First-principles data

At the HSEsol level, BaTiO3 (Amm2) (-3% biaxial strain in the (010) plane) shows a computed band gap of 3.67 eV. In experiments on unstrained BaTiO3 (P4mm), the band gap is 3.1 eV (bulk).
According to DFT-LDA, V6GaSn (Pm-3) (no spin) (remark: doubtful: it includes the strain energy of another functional's geometry) has a total energy referenced to the ferromagnetically initialised calculation of -0.40 meV per V atom.
At the rSCAN level, YNi2B2Si (I4/mmm) shows a computed band gap of 0.00 eV.
At the vdW-DF2 level, NiIrGeSi (Pmn2_1) (remark: doubtful: it includes the strain energy of another functional's geometry) shows a formation energy from the elements of -0.08 eV atom⁻¹.
At the GW (G0W0@PBE) level, cubic ZnS shows a computed band gap of 3.37 eV. In experiments on it, the band gap is 3.6 eV (β, 0 K).
At the PET-OMAD-S (machine-learned potential) level, the Pt-Ag-Zn compound Pt6AgZn (P4/mmm) (under uniaxial strain of -1% in the [100] direction) shows a mean atomic volume of 14.9 Å³/atom.
According to DFT (PBEsol), Ni2PtCuAl2 (P-4m2) has an a of 4.130 Å, a length of lattice vector c of 5.278 Å, a density of 7.931 g/cm3, an average distance from each atom to its closest neighbor of 2.416 Å, a shortest Pt nearest-neighbour distance of 2.472 Å and a maximum first-shell bond length around platinum of 2.639 Å.
According to PET-OMAD-S (machine-learned potential), tantalum vanadium fluoride (TaVF) (Cm) (biaxially strained by +1% in the (001) plane) has a mean atomic volume of 13.6 Å³/atom.
At the HSE06@PBE level, a 2D sheet of tungsten molybdenum telluride (WMoTe4) (+2.4% equibiaxial in-plane strain) shows a computed E_g (direct) of 1.331 eV.
At the GW (G0W0@LDA) level, SiGe (P-6m2) shows a computed E_g (direct) of 0.770 eV.
At the HSE06@PBE level, wurtzite ZnO (P63mc) (+1.5% biaxial strain in the (0001) plane) shows a computed E_g (direct) of 2.580 eV. In the lab, unstrained ZnO (wurtzite, P63mc) shows a band gap of 3.4 eV (300 K).
At the DFT (r2SCAN) level, lead beryllium sulfide (PbBeS2) (P3m1) shows a computed E_g (direct) of 1.169 eV.
According to HSEsol, indium gallium phosphide (In2GaP3) (P3m1) has a computed band gap of 1.29 eV.
At the SevenNet-0 (machine-learned potential) level, scandium indium nitride (Sc2InN3) (P-3m1) shows a formation energy from the elements of -1.22 eV atom⁻¹.
At the GW (G0W0@PBE) level, cubic ZrBaO3 (Pm-3m) (biaxially strained by +1.5% in the (001) plane) shows a computed E_g (direct) of 4.699 eV. Experiment gives unstrained ZrBaO3 (cubic perovskite, Pm-3m) a smallest direct gap of 4.86 eV (UV-visible transmittance).
At the DFT (PBE) level, La2NP (R-3m) (remark: doubtful) shows a density of electronic states g(E) within roughly 0.2 eV on either side of the Fermi level of 0.109 states/eV per atom.